DFT results

At the vdW-DF2 level, B2 IrAl [Pm-3m] shows a volume of 14.6 Å³ per atom. According to PET-OMat-S (machine-learned potential), Au3AgZn4 [R-3m] has a volume of 16.2 Å³ per atom. At the mBEEF level, ordered W0.75Mo0.25C [Cmm2] shows a volume of 10.2 Å³ per atom. According to DFT-PBEsol, zinc-blende BeS [F-43m] (at 3 GPa) has a volume of 13.7 Å³ per atom. According to DFT-PBEsol, BeZn2S3 [Imm2] (under 3 GPa) has a volume of 16.8 Å³ per atom. At the DFT (r2SCAN) level, ordered PbS0.8Te0.2 [R-3m] ((11-20) biaxial strain, ε = +1%) shows a volume of 28.5 Å³ per atom. At the r2SCAN+D3(BJ) level, Rb2WOCl5 [I4mm] shows a volume of 26.0 Å³ per atom. At the DFT (r2SCAN) level, CuSi2P3 [Imm2] shows a volume of 17.9 Å³ per atom. Measurements on MgS (Fm-3m) find a volume of 17.61 Å³/atom (diffraction). According to PET-OMat-S (machine-learned potential), wurtzite MgS [P6_3mc] has a volume of 23.1 Å³ per atom. As measured, ZrVSi (P4/nmm) has a volume of 16.41 Å³/atom (diffraction). At the DFT-PBEsol level, ZrVSi [P4/nmm] shows a volume of 15.9 Å³ per atom. According to GFN1-xTB (tight binding), GeSi3 [Cc] (+3% uniaxial strain along [100]) has a volume of 21.1 Å³ per atom. According to DFT-PBEsol, Rh3Sn [I4/mmm] ((100) biaxial strain, ε = -1%) has a volume of 14.7 Å³ per atom. At the vdW-DF3-opt1 level, In2BiSbS2 [Cm] (-3% uniaxial strain along [010]) shows a volume of 28.6 Å³ per atom. At the rVV10 level, HfZr3SeTe7 [Pm] shows a volume of 30.8 Å³ per atom. At the r2SCAN+D3(BJ)-ATM level, MgS2 [Pnnm] shows a volume of 19.1 Å³ per atom. According to GAM, Nb4Mo3Pt [Pmmm] ((001) biaxial strain, ε = +3%) has a volume of 17.4 Å³ per atom.